Simulation summary

Crystal, Symmetry, Case, experiment, Functional, Remark, Result
Ag4Pd, Ccce, -, -, DFT (PBE), -, E_f 0.2 eV atom⁻¹
AuSbSn2Te5, P3m1, -, -, DFT (PBE), -, lattice constant a 4.376 angstrom; c 16.63 angstrom; density 7.190 g/cm³; average nearest-neighbor distance 3.032 angstrom
Al5As2P3, I-4m2, -1.5% isotropic strain within the (110) plane, -, r2SCAN meta-GGA, without LO-TO splitting, ω_max(Γ) 467 cm-1
hafnium monosilicide, Cmmm, -, HfSi (Pnma): volume = 16.97 Å³/atom (diffraction), DFT (PBEsol), -, cell volume per atom 17 Å^3/atom
Ga3Sn, Cm, -, -, r2SCAN meta-GGA, -, cell volume per atom 22 Å^3/atom
GaN4Sc2Y, I4/mmm, -, -, DFT (PBEsol), -, Θ_D (elastic) 691.6 K
HfZrNbN3, P3m1, +1.5% biaxial strain in the (0001) plane, -, optB88-vdW, -, calculated bandgap 0.0 eV
In2O6SiZn, R-3, +1% isotropic strain within the (0001) plane, -, DFT (PBE), -, lattice constant a 5.388 angstrom; c 13.11 angstrom; density 6.334 g/cm³; average nearest-neighbor distance 1.922 angstrom; minimum distance from In to its nearest neighbors 2.121 angstrom; longest In bond length in the first coordination shell 2.121 angstrom
rock-salt TaC, Fm-3m, -, "shear modulus = 220 GPa (B1, 300 K), Young's modulus = 560 GPa, C11 = 550 GPa (B1, single crystal, neutron data), C12 = 150 GPa (B1, single crystal, neutron data), C44 = 190 GPa (B1, single crystal, neutron data)", MACE-MPA-0 (machine-learned potential), -, isotropic shear modulus μ (Hill approximation) 213.8 GPa; E_Hill 541.2 GPa; elastic tensor component C11 746.0 GPa; elastic tensor component C12 204.4 GPa; elastic tensor component C44 182.5 GPa
Mg2LaNi9, R-3m, +0.5% biaxial strain in the (0001) plane, -, optB88-vdW, -, calculated bandgap 0.0 eV
Ga3AlN4, Cm, +3% biaxial strain in the (001) plane, "Al0.25Ga0.75N (alloy): optical gap = 4.2 eV (film, nanostructure, 10 K, approximate absorption edge, waveguide layer in GaN quantum dot heterostructure, photoluminescence excitation)", DFT (PBE), -, calculated bandgap 1.6 eV
HfCoSi, F-43m, -, -, DFT (PBEsol), -, lowest optical phonon frequency at Γ (imaginary shown as negative) 195.4 cm-1
AlGa3N3Sb, P3m1, -, -, MACE-MPA-0 (machine-learned potential), doubtful: it relaxed to a cell whose proportions differ from the given one's by over 8%, lowest optical phonon frequency at Γ (imaginary shown as negative) 46.81 cm-1
KRuO4, I41/a, -, "ordered moment = 0.57 μB (for Ru, estimated from a single weak magnetic reflection, at 3.5 K, by neutron diffraction, on a powder)", DFT (PBE), -, largest atomic spin magnetic moment 0.366 Bohr magnetons
C2CrTi3, P63/mmc, -, -, PET-OMat-S (machine-learned potential), -, cell volume per atom 12 Å^3/atom
purple plague (Al2Au), Fm-3m, -, formation enthalpy = -30.2 kcal/mol (298 K), rSCAN, -, E_f -0.5 eV atom⁻¹